[r2SCAN+rVV10] CsAgHfTe2Se (P21/m): DOS-weighted average of E − E_VBM over occupied Te 5s states = -11.42 eV, tellurium 5p occupation number per atom = 4.7, DOS-weighted average of E − E_VBM over occupied Te 5p states = -2.73 eV, selenium 4p occupation number per atom = 4.7, DOS-weighted average of E − E_VBM over occupied Se 4p states = -3.50 eV
[r2SCAN+rVV10] Al3(PO4)2F3·7H2O (P-1, triclinic): electron effective mass along an axis tilted 18 degrees from [110] = 0.54 m₀, electron effective mass along an axis tilted 16 degrees from [1−10] = 0.55 m₀, effective electron mass at 10° to the c direction = 0.57 m₀
[r2SCAN+rVV10] DyIBr2 (C2/m): Dy–Br nearest-neighbor distance = 2.79 Å, Dy–I nearest-neighbor distance = 3.01 Å
[r2SCAN] YZn5 (P6/mmm, hexagonal): cell volume per atom = 17 Å^3/atom [experiment: volume 17.00 Å³/atom (diffraction)]
[r2SCAN] TmWC2 (Pnma, orthorhombic): C11 = 411 GPa, C12 = 134 GPa, C13 = 151 GPa, C22 = 342 GPa, C23 = 150 GPa, C33 = 415 GPa
[r2SCAN] Y2NiIrAl4 (Amm2, orthorhombic): C44 = 43.1 GPa, C55 = 63.0 GPa, C66 = 99.4 GPa
[r2SCAN] Ba2InSnO6 (Fm-3m, cubic): CIELAB lightness L* = 28, a* value = -1, b* value = -11, CIELAB chroma C* = 11
[r2SCAN] SrCa2WO6 (R3, rhombohedral): band-gap shift per unit pressure = 13.1 meV/GPa, calculated change in band gap per unit volumetric strain = -1.42 eV, calculated volume deformation potential of the minimum direct band gap = -1.60 eV, K = 108 GPa
[r2SCAN+U] Ba2Cu2FeO6 (C2/m): calculated band gap = 0.0 eV
[r2SCAN] CaRu2GaP (I4mm): cell volume per atom = 17 Å^3/atom
[r2SCAN] MgZr2Pt2 (P4/mbm, tetragonal): Zr 4d partial density of states at the Fermi level per eV per Zr atom = 0.94, Pt 5d partial density of states at the Fermi level per eV per Pt atom = 0.16
[r2SCAN] SrNi4Ge4 (I4/m, tetragonal): reflectance at 450 nm = 50 %, reflectance at 550 nm = 57 %, reflectance at 633 nm = 59 %, reflectance at 650 nm = 59 %
[HSE06] cubic double perovskite Ba2ZnUO6: calculated minimum direct energy gap = 3.62 eV, calculated energy gap including spin-orbit interaction = 3.27 eV, calculated Eg^dir (with SOC) = 3.28 eV
[r2SCAN] RbUO2(AsO4) (C2/c): E_f = -2.4 eV/atom
[r2SCAN] CaLa2Cu6 (P6/mmm, hexagonal): C11 = 105 GPa, C12 = 75.7 GPa, C13 = 48.4 GPa, C33 = 73.5 GPa, C44 = 16.2 GPa
[r2SCAN] SrNiPt (P6_3/mmc, hexagonal): nickel 3d occupation number per atom = 8.9, band center ε_3d − EF of occupied Ni states = -1.18 eV, platinum 5d occupation number per atom = 9.3, band center ε_5d − EF of occupied Pt states = -2.94 eV
[r2SCAN] BaAg(SO4)2 (P-1, triclinic): C24 = 0.4 GPa, C25 = -3.9 GPa, C26 = 0.4 GPa, C34 = -13.3 GPa, C35 = -0.4 GPa, C36 = 1.3 GPa
[r2SCAN shifted to the HSE06 gap] ZnS (P3m1, trigonal): photon energy at which the direct absorption coefficient reaches 1 μm⁻¹ = 3.42 eV, calculated absorption edge offset above Eg = 0.03 eV, photon energy at which the direct absorption coefficient reaches 10 μm⁻¹ = 4.60 eV, α at 589 nm (direct transitions only) = 0.00 per μm, photovoltaic efficiency limit of a 0.5 μm film from direct optical transitions = 1.6 %
[r2SCAN] δ-UO3: C11 = 412 GPa, C12 = 36.6 GPa, C44 = 26.7 GPa
[HSE06] K2CuVCl6 (C2, monoclinic): max abs(m) in V atomic spheres = 1.75 Bohr magnetons
[r2SCAN] CoN (F-43m): real part of the dielectric constant at a wavelength of 633 nm = -14, imaginary dielectric function ε2(633 nm) = 26
[r2SCAN] Ba2Pd4In3Sn (P-4m2, tetragonal): DOS at EF with SOC = 0.51 per eV per atom
[r2SCAN] BaPdGa (P2_13, cubic): gallium 4p occupation number per atom = 2.5, band center ε_4p − EF of occupied Ga states = -1.89 eV
[r2SCAN] PuPdPt2 (P4/mmm): Pu 6d partial density of states at the Fermi level per eV per Pu atom = 0.14, Pu 5f partial density of states at the Fermi level per eV per Pu atom = 1.85, Pd 4d partial density of states at the Fermi level per eV per Pd atom = 0.079, Pt 5d partial density of states at the Fermi level per eV per Pt atom = 0.17
[r2SCAN+U] VP2O7 (P2_1/c, monoclinic): cell volume per atom = 13 Å^3/atom [experiment: VP2O7 (P21): volume 12.38 Å³/atom (diffraction)]
[r2SCAN+rVV10] CdBr2·2H2O (C2/m): electron DOS effective mass = 0.34 m₀, electron effective density of states (Nc) at room temperature = 4.9e+18 cm⁻³, spacing of the two lowest CBs = 2.60 eV, hole mass = 1.3 m₀, density-of-states mass md* for holes = 5.1 m₀, Nv at room temperature = 2.9e+20 cm⁻³
[r2SCAN+rVV10] GaAlBi2 (R3m): interband imaginary permittivity ε″ at 0.5 eV = 4.5, interband imaginary permittivity ε″ at 0.75 eV = 4.9, interband imaginary permittivity ε″ at 1 eV = 6.5, interband imaginary permittivity ε″ at 1.25 eV = 12, interband imaginary permittivity ε″ at 1.5 eV = 21, interband imaginary permittivity ε″ at 2 eV = 14
[r2SCAN] NiSiSe (Pca2_1, orthorhombic): electric field gradient Vzz at Se = 2.51 ×10²¹ V/m², EFG asymmetry parameter η at the Se site = 0.64
[r2SCAN] Sr2RhGa6 (P-3m1, trigonal): rhodium 4d occupation number per atom = 8.4, band center ε_4d − EF of occupied Rh states = -2.50 eV, gallium 4s occupation number per atom = 1.2, band center ε_4s − EF of occupied Ga states = -6.11 eV, gallium 4p occupation number per atom = 2.2, band center ε_4p − EF of occupied Ga states = -3.00 eV
[r2SCAN] ThCuAsO (P4/nmm): magnitude of CQ(Cu) = 1.48 MHz, position of the highest-frequency peak in the copper NQR spectrum = 0.741 MHz, electric field gradient Vzz at As = 1.96 ×10²¹ V/m², EFG asymmetry parameter η at the As site = 0.00, magnitude of CQ(As) = 14.8 MHz, position of the highest-frequency peak in the arsenic NQR spectrum = 7.38 MHz
[r2SCAN] Nb3Mn (Fm-3m, cubic): reflectance at 450 nm = 57 %, reflectance at 550 nm = 68 %, reflectance at 633 nm = 69 %, reflectance at 650 nm = 68 %
[r2SCAN] Cs3Rb3Zn2O5 (Cm, monoclinic): E_f = -1.4 eV/atom